DFT results

With r2SCAN meta-GGA, we obtain for BaCaTc2O6 in Pmc2_1 a cell volume per atom of 12.5 Å³ per atom.
With r2SCAN+rVV10, we obtain for FeNiSb2 in P-3m1 a cell volume per atom of 17.9 Å³ per atom.
Calculations on Cs2Hg2O3 in Imm2 with r2SCAN meta-GGA yield a cell volume per atom of 29.9 Å³ per atom.
Calculations on Ag5Bi3O12 in R-3 with r2SCAN meta-GGA yield a cell volume per atom of 13.5 Å³ per atom.
With r2SCAN meta-GGA, we obtain for Li2NiN in P6/mmm a cell volume per atom of 10.7 Å³ per atom.
With r2SCAN meta-GGA, we obtain for EuMn2As2 in P-3m1 a cell volume per atom of 22.2 Å³ per atom.
Calculations on Cr2ZrO8 in P-3m1 with r2SCAN+U yield a cell volume per atom of 15.1 Å³ per atom.
Calculations on lanthanum rhodate in Pnma with r2SCAN meta-GGA yield a cell volume per atom of 12.5 Å³ per atom. When it is measured, the volume is 12.43 Å³/atom (294 K, diffraction).